Computed values

crystal & symmetry & case & experiment & functional & remark & result \\
\hline
CaV$_2$O$_5$ & Pmmn, No. 59 & Nb$_{\mathrm{V}}$, 25% Nb substitution & - & B3LYP & not the ground state; doubtful: the moment doesn't fit the electron count, so bands are partly filled on this k-mesh & calculated widest gap near the Fermi level 1.473 eV; calculated gap between filled and empty levels 0.000 eV; net spin moment of the cell 3.001 μB; largest spin moment on one atom 1.205 μB \\
InAs & - & - & band gap = 0.35 eV (298 K) & HSE & - & calculated widest gap near the Fermi level 0.478 eV; calculated gap between filled and empty levels 0.478 eV \\
W$_3$MoS$_2$Se$_6$ & Cm, No. 8 & S$_{\mathrm{W}}^{×}$ (next to 6 Se), 24-atom supercell & - & r2SCAN+D3(BJ)-ATM & - & calculated widest gap near the Fermi level 0.380 eV; calculated gap between filled and empty levels 0.000 eV \\
In3GaAl4N8 & P3m1 & - & - & B3LYP & - & calculated widest gap near the Fermi level 1.829 eV; calculated gap between filled and empty levels 1.829 eV \\
YNbO4 & P2/c & - & YNbO4 (C2/c): band gap = 4.1 eV & r2SCAN+rVV10 & - & calculated widest gap near the Fermi level 3.878 eV; calculated gap between filled and empty levels 3.878 eV \\
Sc$_3$In$_3$Ga$_2$N$_8$ & C2/m, No. 12 & - & - & HSE & - & calculated widest gap near the Fermi level 2.467 eV; calculated gap between filled and empty levels 2.467 eV \\
Sr$_2$OBr$_2$ & Ibam, No. 72 & S$_{\mathrm{O}}$, 1/6 substitution & - & r²SCAN & - & calculated widest gap near the Fermi level 3.491 eV; calculated gap between filled and empty levels 3.491 eV \\
BiInO$_3$ & Pnma, No. 62 & Tl$_{\mathrm{In}}$, 25% Tl substitution & - & r²SCAN & - & calculated widest gap near the Fermi level 2.245 eV; calculated gap between filled and empty levels 2.245 eV \\
Rb$_2$MnBr$_4$ & I4/mmm, No. 139 & - & - & HSE06+SOC & - & calculated widest gap near the Fermi level 4.551 eV; calculated gap between filled and empty levels 4.551 eV; largest spin moment on one atom 4.514 μB; largest orbital moment on one atom, in size 0.006 μB \\
Ga$_4$AlAsSb$_4$ & Cm, No. 8 & v$_{\mathrm{Ga}}^{×}$ (site 4 of 4), 30-atom supercell & - & HSE & - & calculated widest gap near the Fermi level 0.633 eV; calculated gap between filled and empty levels 0.000 eV \\
MgTe & P4$_2$/mnm, No. 136 & v$_{\mathrm{Te}}^{×}$, 32-atom supercell & undoped MgTe (F-43m): band gap = 3.6 eV & GGA-PBEsol & - & calculated widest gap near the Fermi level 1.615 eV; calculated gap between filled and empty levels 1.615 eV \\
In$_6$P$_5$As & P$\bar{4}$m2, No. 115 & C$_{\mathrm{P}}$ (site 2 of 3), 1/10 substitution & - & r²SCAN & - & calculated widest gap near the Fermi level 0.796 eV; calculated gap between filled and empty levels 0.000 eV \\
MgCdZn2Te4 & Pm & neutral Zn-on-Cd antisite, 32-atom cell & - & r2SCAN+D4 & - & calculated widest gap near the Fermi level 1.629 eV; calculated gap between filled and empty levels 1.629 eV \\
Lu$_4$Zr$_3$O$_{12}$ & P$\bar{1}$, No. 2 & vanadium replacing Zr (site 2 of 2), 1/6 substitution & - & GGA-PBEsol & - & calculated widest gap near the Fermi level 2.039 eV; calculated gap between filled and empty levels 0.219 eV \\
LuF$_3$ & Pm$\bar{3}$m, No. 221 & Lu$_{\mathrm{i}}^{×}$, 32-atom supercell & - & r²SCAN & - & calculated widest gap near the Fermi level 4.588 eV; calculated gap between filled and empty levels 0.788 eV \\
K$_2$CaHfSe$_4$ & P2/m, No. 10 & Sb$_{\mathrm{Ca}}$, 1/4 substitution & - & HSE & - & calculated widest gap near the Fermi level 1.755 eV; calculated gap between filled and empty levels 0.000 eV \\